Computed values

orthorhombic Si₂CN₄ [Aea2, no. 41] (+1.2% uniaxial strain parallel to [100]) was studied in HISS, where its atomic volume equals 13.1 Å3/atom.
cubic PtIn₂ [Fm-3m, no. 225] (+2.25% uniaxial strain parallel to [110]) was studied in SCAN+rVV10, where its atomic volume equals 21.3 Å3/atom. Experimentally, unstrained PtIn2 (Fm-3m) has a volume of 21.48 Å³/atom (diffraction).
Within PET-OMat-S (machine-learned potential), wurtzite ZnSe [P63mc] (+1% biaxial strain in the (11-20) plane) is found to have an atomic volume of 23.9 Å3/atom. Experimentally, unstrained ZnSe (P63mc) has a volume of 22.39 Å³/atom (diffraction).
ferroelectric LiTaO₃ [R3c, no. 161] was studied in DFT-r2SCAN, where its atomic volume equals 10.5 Å3/atom. Experimentally, LiTaO3 (R3c) has a volume of 10.57 Å³/atom (293 K, diffraction).
Within DFT-r2SCAN, rhombohedral LuScB₂O₆ [R-3, no. 148] (+1% uniaxial strain parallel to [0001]) is found to have an atomic volume of 10.7 Å3/atom.
orthorhombic V₂MoSi [Ama2, no. 40] was studied in SG4, where its atomic volume equals 13.2 Å3/atom.
Within PET-OMat-S+D3(BJ) (machine-learned potential), Ca5Se4Te [I4/m] is found to have an atomic volume of 26.6 Å3/atom.
orthorhombic La₂NiCu [Amm2, no. 38] was studied in DFT (LDA), where its atomic volume equals 21.9 Å3/atom.
Within rigid-ion Morse (force field), tetragonal ordered Mg₀.₅Zn₀.₅O [P4/nmm, no. 129] (+3% uniaxial strain parallel to [100]) is found to have an atomic volume of 9.4 Å3/atom.
monoclinic PtSiS₃ [C2/m, no. 12] was studied in rVV10, where its atomic volume equals 21.4 Å3/atom.
Cu2In4SbAsTe4 [C222] was studied in DFT (LDA), where its atomic volume equals 29.7 Å3/atom.
Within PET-OMat-S (machine-learned potential), D022 VNi₃ [I4/mmm, no. 139] is found to have an atomic volume of 11.2 Å3/atom. In experiments on it, the volume is 11.31 Å³/atom (diffraction).
Within DFT-HSE06, triclinic In₂GaAlSb₃As [P1, no. 1] (+1% equibiaxial strain in (001)) is found to have an atomic volume of 30.5 Å3/atom.
Within DFT-PBEsol, tetragonal Ir₂Pt [I4/mmm, no. 139] is found to have an atomic volume of 14.4 Å3/atom.
HgZn4SSe4 [R3m] was studied in DFT-HSE06, where its atomic volume equals 23.7 Å3/atom.
ZrMoZn4 [F-43m] (+1% biaxial strain in the (111) plane) was studied in PET-OMat-S (machine-learned potential), where its atomic volume equals 15.5 Å3/atom.